Within HSEsol, a two-dimensional (2D) nanosheet of Hf₃TeSe₂S₃ is found to have a calculated energy gap of 1.2 eV.
Within HSEsol, a (1 0 0) slab of AgCuO (P4₃22, No. 95) (8.8 Å thick film) is found to have a calculated energy gap of 0.7 eV.
Within DFT (PBEsol), a (101̄1) slab of ilmenite-type magnesium metagermanate (R3̄, No. 148) (8.2 Å thick film) is found to have a calculated energy gap of 2.3 eV. Experiment gives bulk MgGeO3 (Pbca) an optical gap of 5.68 eV (polycrystal, 295 K, diffuse reflectance).
Within r2SCAN+rVV10, a (0 1 0) slab of BaAg₂SnS₄ (I222, No. 23) (7.1 Å thick film) is found to have a calculated energy gap of 2.0 eV. Measurements on bulk BaAg2SnS4 (orthorhombic, I222) find a band gap of 1.88 eV (single crystal).
BiSbSe₃ (C2/m, No. 12) was studied in HSE06 hybrid DFT (remark: doubtful: the step to a band edge, which was taken from another method's bands, may not hold here), where its calculated energy gap equals 0.5 eV.
Within HSE06@PBE, a two-dimensional (2D) nanosheet of Mo₃Se₂S₄ (P1, No. 1) (2L) is found to have a calculated energy gap of 1.7 eV.
Within WC, LaLuTaNbO₈ (P2, No. 3) is found to have a calculated energy gap of 3.5 eV.
Within DFT-LDA, a two-dimensional (2D) nanosheet of PTeAsSe₂ (Cm, No. 8) (layer number N = 1) (remark: doubtful: the k-points may have missed a band edge, or a crossing of bands) is found to have a calculated energy gap of 0.3 eV.
Within DFT-LDA, MoCu₂Al (P4/mmm, No. 123) is found to have a calculated energy gap of 0.0 eV.
Within RPBE, CsRbO₂ (Imm2, No. 44) is found to have a calculated energy gap of 1.8 eV.
Within DFT (PBEsol), a (0 0 1) slab of MgTaNbO₆ (P4̄2₁m, No. 113) (9.2 Å thick film) is found to have a calculated energy gap of 1.8 eV.
Within DFT (PBE), the (110) surface of Sn2S3Te (Imm2) (16.3 Å film) (remark: doubtful: the gap is so narrow that the bands may be crossed or inverted) is found to have a calculated energy gap of 0.0 eV.
A two-dimensional (2D) nanosheet of Re₃S₄Cl (P1̄, No. 2) (2L) was studied in HSE06@PBE, where its calculated energy gap equals 2.1 eV.
Within LAK, a two-dimensional (2D) nanosheet of HfS₃ (hafnium trisulfide) (P2₁/m, No. 11) (2L) is found to have a calculated energy gap of 1.7 eV. Measurements on bulk HfS3 (ZrSe3 type, P21/m) find an optical gap of 1.95 eV (diffuse reflectance spectroscopy).
SO₃ (sulfur trioxide) (R3̄c, No. 167) was studied in DFT (PBE), where its calculated energy gap equals 1.5 eV.
Within HSE06@PBE, a (0 0 1) slab of tetrarooseveltite (bismuth arsenate) (5.9 Å thick film) is found to have a calculated energy gap of 3.9 eV.